Simulation summary

Cu2AgSbTe4 (I-42m, tetragonal), at 4 GPa
functional: DFT (r2SCAN)
computed E_gap: 0.00 eV

BiCdTlCl6 (P312, trigonal)
functional: DFT (PBEsol)
computed E_gap: 3.43 eV

Cu3IrPt2 (P4/mmm, tetragonal)
functional: DFT (r2SCAN)
DOS near EF (about ±0.2 eV): 1.149 states/eV per atom
direction-averaged Drude plasma frequency: 6.199 eV
basal-plane Drude plasma energy ħω_p: 6.730 eV
free-carrier plasma energy in the c direction: 4.971 eV
bulk resistivity × MFP, directional mean: 6.434 10⁻¹⁶ Ω m²
product of resistivity and electron mean free path in the ab plane: 5.425 10⁻¹⁶ Ω m²

HgBa2Te2F2 (P-4m2, tetragonal)
functional: HLE17
hole effective mass (harmonic mean over directions): 0.824 m₀

AlNiCo2 (P4/mmm, tetragonal), -3% uniaxial strain along [110], other dimensions held
functional: mBEEF
magnetic moment: 0.74 Bohr magnetons per atom

YZr3 (Pmm2)
functional: MACE-MPA-0 (machine-learned potential)
lowest zone-center optical phonon frequency (negative if imaginary): 68.92 cm⁻¹

Al4AuPt5Ca2 (Cmmm, orthorhombic), -0.75% uniaxial strain along [001]
functional: DFT (r2SCAN)
remark: doubtful
DOS near EF (about ±0.4 eV): 0.273 states/eV per atom

MoTi3Si2 (P4/mmm, tetragonal)
functional: PET-MAD-S 1.6 (machine-learned potential)
formation energy per atom: -0.50 eV/atom

Al7Ru2 (P-31m, trigonal)
functional: DFT (r2SCAN)
cell volume per atom: 14.7 Å3/atom

TeS (P1), -1% biaxial strain in the (001) plane
functional: DFT (PBEsol)
remark: doubtful
ε(0): 36.4

Nb2SrCa2BaO9 (P-3m1, trigonal)
functional: DD-RSH-CAM
computed E_gap: 6.16 eV

Al3Ni2Co (P4/mmm, tetragonal)
functional: DFT (r2SCAN)
cell volume per atom: 11.6 Å3/atom

NbTaN2 (Pmm2, orthorhombic)
functional: hybrid DFT (HSE06)
computed E_gap: 0.00 eV

Pd2Ta5 (I4/mmm, tetragonal), +2.4% biaxial strain in the (001) plane, other dimensions held
functional: hybrid DFT (HSE06)
DOS near EF (about ±0.2 eV): 0.732 states/eV per atom
strain energy per atom: 28.19 meV per atom
mean in-plane stress σ∥ (positive = tensile): 10.22 GPa

Cu2Rh4ZrHf5 (I4/mmm, tetragonal)
functional: DFT (r2SCAN)
cell volume per atom: 17.1 Å3/atom

AlScCu2Se4 (I-42m, tetragonal), +1.5% biaxial strain in the (001) plane
functional: WC
computed E_gap: 1.09 eV

Al2GaBN4 (I-42m, tetragonal), at 6 GPa
functional: HSE06+BSE
refractive index at 589 nm including excitonic effects: 2.278

Ga6PAs4Sb (Pmm2, orthorhombic)
functional: r²SCAN+D3(BJ)
remark: doubtful: it includes the strain energy of another functional's geometry
formation energy per atom: -0.39 eV/atom

ZnRu2Zr (P4/mmm, tetragonal)
functional: DFT (PBEsol)
elastic modulus C13: 182.4 GPa
elastic modulus C33: 241.3 GPa
elastic modulus C44: 105.2 GPa
polycrystalline Poisson's ratio ν (Hill average): 0.344
speed of sound (longitudinal, polycrystalline): 5.430 km s⁻¹
transverse sound velocity vt of the polycrystalline aggregate: 2.647 km s⁻¹

AgTi2 (I4/mmm, tetragonal), -1% uniaxial strain along [100]
functional: EAM (force field)
lowest zone-center optical phonon frequency (negative if imaginary): 109.6 cm⁻¹

potassium hexafluoroarsenate (KAsF6) (R-3, rhombohedral), +3% uniaxial strain along [0001], other dimensions held
functional: DD-PBE0
computed minimum direct band gap: 12.44 eV

Pb3SnSSe3 (Pmm2, orthorhombic)
functional: SOGGA11
formation energy per atom: -0.45 eV/atom

Zn4MgTe5 (I-4, tetragonal)
functional: DFT-LDA
remark: doubtful: it includes the strain energy of another functional's geometry
formation energy per atom: -0.46 eV/atom

SnGaKS4 (I-4, tetragonal), +1.5% biaxial strain in the (001) plane, other dimensions held
functional: DFT (PBEsol)
strain energy per atom: 2.030 meV per atom
mean in-plane stress σ∥ (positive = tensile): 0.757 GPa

SnGeMnTe4 (Cm)
functional: hybrid DFT (HSE06)
magnetic moment: 0.59 Bohr magnetons per atom

strontium telluride (SrTe) (P63/mmc, hexagonal)
functional: RPA@r²SCAN
formation energy per atom: -1.96 eV/atom

cubic perovskite cesium magnesium chloride (Pm-3m, cubic), at 1 GPa
functional: DD-RSH-CAM
computed minimum direct band gap: 7.590 eV
lab value: CsMgCl3 (P63/mmc) at ambient pressure: band gap 8.5 eV

Zn4SSe3 (P3m1), at 4.5 GPa
functional: hybrid DFT (HSE06)
lowest zone-center optical phonon frequency (negative if imaginary): 42.10 cm⁻¹

aluminum tantalate (AlTaO4) (P2/c, monoclinic)
functional: DFT (r2SCAN)
lowest zone-center optical phonon frequency (negative if imaginary): 122.4 cm⁻¹
⟨ε∞⟩: 4.248
directionally averaged long-wavelength refractive index: 2.061

Al2Mo3Si4 (C2, monoclinic)
functional: hybrid DFT (HSE06)
DOS near EF (about ±0.2 eV): 0.314 states/eV per atom

SnSi4C5 (P3m1, trigonal)
functional: DFT-LDA
formation energy per atom: 0.05 eV/atom

lanthanum ditelluride (LaTe2) (C2/m, monoclinic)
functional: DFT (r2SCAN)
shortest Te–neighbor distance in the first coordination shell: 2.862 Å
maximum distance from Te to its first-shell neighbors: 3.351 Å